Computed values

cesium neptunium silver sulfide CsNpAgS3 (Cmcm, #63) by LDA+SOC → density of states within about 0.4 eV of the Fermi level 0.894 states/eV per atom, largest spin moment on one atom 2.639 μB, largest orbital moment on one atom, in size 3.109 μB
alpha-Li3N by PET-OMAD-S (machine-learned potential) → volume 10.8 Å³/atom; vs measured: volume 11.36 Å³/atom (diffraction)
HfTiSe2Te2 (P3m1), at 1.5 GPa by hybrid DFT (HSE06) → theoretical band gap 0.00 eV
platinum antimonide Pt7Sb (Fm-3m, #225) by DFT (r2SCAN) → formation energy -0.10 eV/atom
manganese boride MnB4 (Immm, #71) by optB88-vdW → formation energy -0.27 eV/atom
Mg2ZrGeO6 (R3, #146) by DFT (LDA) (remark: doubtful: it includes the strain energy of another functional's geometry) → formation energy -2.95 eV/atom
Zr-Mo compound Zr3Mo13 (Amm2, #38) by DFT (r2SCAN) → formation energy 0.02 eV/atom
Mg5HgSTe5 (Pmm2, #25) by DFT-PBEsol → formation energy -0.78 eV/atom
Ga2Al2NP3 (P3m1) by DFT (r2SCAN) → density 3.513 g/cm³, mean distance to the nearest neighbour 2.198 Å, lattice constant a 3.673 Å, lattice constant c 12.15 Å, mean distance from the P site to its 4 nearest neighbours 2.313 Å
V5Ru4Ir (P4/mmm) by BLYP (remark: doubtful: it includes the strain energy of another functional's geometry) → formation energy -0.24 eV/atom
Rh-In compound RhIn3 (P42/mnm, #136), (110)-plane biaxial strain: +2.25%, cell clamped out of plane by PET-OMat-S (machine-learned potential) → energy relative to the unstrained cell 11.50 meV/atom, mean in-plane stress, positive in tension 3.351 GPa
La-Ir-Cu-Ga compound La2Ir3CuGa4 (P-4m2, #115) by hybrid DFT (HSE06) → volume 18.9 Å³/atom
C2I4O2Pt2 (C2/c), -1.5% biaxial strain in the (001) plane by rVV10 → volume 28.0 Å³/atom
Y2GaInN4 (Cmmm), on the lattice of Y2ScInN4 by hybrid DFT (HSE06) → theoretical smallest direct gap 0.868 eV
lanthanum scandium oxide LaSc3O6 (Imm2, #44), (010)-plane biaxial strain: +1%, cell clamped out of plane by mBJ (remark: doubtful) → mean electron effective mass 7.27 m_e
Y5Cu4Al (P4/mmm), on the lattice of Sc5Cu4Al by DFT (r2SCAN) → bulk modulus 149 GPa